[LDA] GeCr2SiTe6 (R3), two-dimensional (2D) nanosheet, 2 layers: electron affinity = 4.93 eV
[HSE06@PBE] fergusonite lutetium tantalate (C2/c), (010)-oriented surface, 5.4 Å film: calculated band gap = 5.65 eV
[r2SCAN] CoNiGeSi (Pmm2), (110)-oriented surface, 6.7 Å film (remark: doubtful: the cell's symmetry or starting geometry may have kept it from a lower structure): surface energy = 1.15 J/m2
[LDA] GeSi5 (I-4m2), (100)-oriented surface, 3.9 Å film, hydrogen-capped: ionization energy = 5.13 eV
[PBEsol] YSc3InN5 (Imm2), (010)-oriented surface, 6.9 Å film: ionization energy = 3.77 eV
[PBE] LaScTe, (100) surface slab, about 9 Å thick (on the ordered crystal's own axes), with Ta for the outermost Sc: mean distance to the nearest neighbour = 2.918 Å, height between the outermost atoms = 7.549 Å, distance from a replaced site to the nearest atom of the rest of the film = 2.815 Å
[PBEsol] LiMg4B3N6 (Im-3m): calculated band gap = 1.27 eV
[optB86b-vdW] MgS (P3m1): calculated widest gap near the Fermi level = 3.442 eV, calculated gap between filled and empty levels = 3.442 eV
[PBEsol] hafnium oxide (Pca21), (100)-oriented surface, 7.8 Å film: calculated band gap = 4.06 eV; vs experimental value: bulk HfO2 (phase not stated): band gap 5.93 eV
[SCAN] titanium monosilicide, (010) surface slab, about 8 Å thick, with Ta for the outermost Ti: density of states within about 0.2 eV of the Fermi level = 0.620 states/eV per atom
[HSE06@PBE] wurtzite gallium phosphide, (10-10)-oriented surface, 13.5 Å film: calculated smallest direct gap = 2.277 eV; vs experimental value: GaP (P63mc): band gap 2.19 eV (nanostructure, film, 10 K, photoluminescence excitation)
[LDA] MgZrNi2In (Cmmm): density of states within about 0.4 eV of the Fermi level = 0.595 states/eV per atom